tetragonal CaCdSe₂ [P4/nmm]
functional: HSEsol
ΔH_f: -1.41 eV/atom

tetragonal Sc₄GeTe₃ [I4/mmm]
functional: the Boltzmann equation for a metal (r2SCAN, scaled by Ziman's formula, with PBEsol's spin-orbit correction)
r2SCAN Ziman electron-phonon resistivity at 77 K, SOC-corrected where applicable: 5.14 μΩ cm

rhombohedral gallium(II) sulfide [R3m], (0001) slab
functional: r2SCAN+rVV10
surface energy σ: 0.13 J/m²

scheelite-type lanthanum arsenate
functional: r²SCAN
density: 5.77 g/cm3
decomposition energy (negative if stable): 8 meV/atom
cohesive energy: 5.60 eV/atom

ScAlCO [R-3m]
functional: r²SCAN
clamped-ion permittivity ε_∞ computed with the r2SCAN functional: 7.82

orthorhombic lithium aluminum selenide [Pna2₁]
functional: G0W0 with spin-orbit coupling
computed band-gap energy: 4.91 eV
experiment: band gap 3.6 eV (powder, optical band gap)

wolframite-type indium tantalate
functional: r2SCAN's bands fitted to HSE06's (with spin-orbit coupling)
bandgap of the input band structure (HSE06 with SOC): 5.30 eV

triclinic ScMoO₄ [P1̄], no spin
functional: r2SCANh
computed band-gap energy: 1.76 eV

hexagonal Ca₂Rh₁₂Sb₇ [P6̄]
functional: r²SCAN
incompressibility: 148 GPa

monoclinic CdSnSbP [Cc], (101̄) slab
functional: r²SCAN
surface energy σ: 0.48 J/m²

orthorhombic TmNiGe [Pnma]
functional: r²SCAN
modulus of elasticity in shear: 68 GPa
Young's modulus of elasticity: 172 GPa

Ni3Cu13 [C2/m]
functional: r2SCAN, for the best-conducting or the mean polarisation
remark: above a zero of ε1 at 4.72 eV that is too damped to count
lowest plasmon resonance energy (max-conductivity or avg. polarization): 10.52 eV